Calculated properties

## D023 HfAl3 (space group I4/mmm)
DFT (PBEsol) results
remark: doubtful: it includes the strain energy of another functional's geometry
ΔE$_f$: -0.41 eV atom⁻¹
observed: formation enthalpy -148 kJ/mol (powder, 300 K, high-temperature direct drop calorimetry)

## Ti$_2$NBr (space group P$\bar{6}$m2, No. 187), C incorporated on the N sublattice, under -1% of biaxial strain in the (0001) plane (on the ordered crystal's own axes), 1 in 9
DFT (r2SCAN) results
substitution energy: 1.65 eV

## ordered CdZnSi$_{0.5}$Ge$_{0.5}$S$_4$ (space group C2/m, No. 12)
HSE03 results
remark: doubtful: it includes the strain energy of another functional's geometry
ΔH$_{mix}$ relative to CdZnGeS$_4$ (Imma) and CdZnSiS$_4$ (Imma): 0.471 meV per atom

## TaWS$_4$ (space group P$\bar{6}$m2, No. 187), neutral W vacancy defect, 24-atom cell, from the pure elements
vdW-DF results
remark: doubtful: it includes the strain energy of another functional's geometry
E$_{form}$: 5.40 eV